Calculated properties

Compound, Space group, Method, Remark, Top optical phonon [cm⁻¹], experimental value
zincblende indium arsenide, F-43m, "PET-OMat, harmonic, on a structure that the potential relaxed and DFT didn't", without LO-TO splitting, 199, "highest zone-centre phonon = 217.4 cm⁻¹ (zincblende, 300 K, polarized micro-Raman)"
inverse spinel nickel ferrite, Imma, "PBEsol, harmonic, on the crystal relaxed again in that", without LO-TO splitting, 622, "NiFe2O4 (spinel, Fd-3m): highest zone-centre phonon = 700 cm⁻¹ (powder, Raman)"
cubic C (carbon), Fd-3m, revPBE, without LO-TO splitting, 1281, "highest zone-centre phonon = 1332 cm⁻¹ (diamond, single crystal, Raman)"
layered LiCoO2, R-3m, BEEF-vdW, without LO-TO splitting, 565, "highest zone-centre phonon = 595 cm⁻¹ (rhombohedral layered, Raman spectroscopy)"
monoclinic LiV3O8 (lithium trivanadate), P21/m, BEEF-vdW, without LO-TO splitting, 1021, -
B1 lead sulfide, -, LDA, without LO-TO splitting, 78, highest zone-centre phonon = 65 cm⁻¹ (at 300 K)
spinel cadmium chromite, Fd-3m, r²SCAN, without LO-TO splitting, 691, "highest zone-centre phonon = 647 cm⁻¹ (cubic spinel, single crystal, 290 K, Raman scattering)"
Mg3Al2Si3O12, Ia-3d, r²SCAN0, without LO-TO splitting, 1103, -